DFT results

| Formula | Symmetry | System | Functional | Result | experiment |
|---|---|---|---|---|---|
| ordered BeSn0.5Ge0.5As2 | I-4 | Ga_Ge defect, on 1 of 4 sublattice sites | r2SCAN | a-axis lattice constant 5.494 Å; c 11.12 Å; average distance from the dopant site to its 4 nearest neighbors 2.453 Å; ΔV_atom/V_atom -0.202 % | - |
| D022 TaPd3 | I4/mmm | Be_Pd defect (site 2 of 2), on 1 of 27 sublattice sites | r2SCAN | a-axis lattice constant 3.866 Å; c 8.069 Å; average distance from the dopant site to its 12 nearest neighbors 2.730 Å; ΔV_atom/V_atom -0.673 % | - |
| grossite CaAl4O7 | - | - | HSE06 | a-axis lattice constant 12.87 Å; lattice constant b 8.886 Å; c 5.446 Å | a = 12.894, b = 8.89, c = 5.449 Å (powder, X-ray diffraction, on the paper's own axes) |
| ordered Cr2In0.5Al0.5C | P-6m2 | - | PBEsol | a-axis lattice constant 2.873 Å; c 12.83 Å | - |